{"formula": "OSZn2", "sg": "Cm, No. 8", "xc": "GGA-PBEsol", "calculated E_gap [eV]": 0.79, "experiment": "ZnO0.5S0.5 (alloy): band gap 2.6 eV (films by pulsed laser deposition and ALD)"}
{"formula": "BeTe", "sg": "P42/mnm", "xc": "GGA-PBEsol", "energy relative to wurtzite [meV per atom]": 66.90}
{"formula": "CdNa2S2Se2Si", "sg": "Fmm2, No. 42", "xc": "PET-OMAD-S (machine-learned potential)", "remark": "without LO-TO splitting", "highest optical phonon frequency at Γ [1/cm]": 488}
{"formula": "Cd4S6SeZn3", "sg": "R3m, No. 160", "xc": "HSE06", "a [Å]": 4.034, "lattice constant c [Å]": 70.07, "density ρ [g/cm3]": 4.628, "⟨d_NN⟩ [Å]": 2.446, "shortest bond length from Se to its first coordination sphere [Å]": 2.457, "d_max from Se to its first coordination shell [Å]": 2.589}
{"formula": "ScB2C2", "sg": "I4/mcm", "xc": "PET-MAD-S 1.6 (machine-learned potential)", "Hill shear modulus [GPa]": 104.1, "E_VRH [GPa]": 261.4, "single-crystal elastic constant C11 [GPa]": 528.0, "single-crystal elastic constant C12 [GPa]": 235.2, "single-crystal elastic constant C13 [GPa]": 21.08, "single-crystal elastic constant C33 [GPa]": 226.6}
{"formula": "AgAuZr2", "sg": "Pmmm, No. 47", "xc": "OFR2", "formation energy per atom [eV per atom]": -0.28}
{"formula": "hexagonal-diamond Ge", "case": "(11-20)-plane biaxial strain: +2.4%", "xc": "SevenNet-l3i5 (machine-learned potential)", "remark": "without LO-TO splitting", "highest optical phonon frequency at Γ [1/cm]": 218, "experiment": "unstrained Ge (4-layer polytype, P63/mmc): highest zone-centre phonon 299 cm⁻¹ (powder, Raman)"}
{"formula": "BaPd2P4", "sg": "I4/mmm", "xc": "HSE06", "formation energy per atom [eV per atom]": -0.80}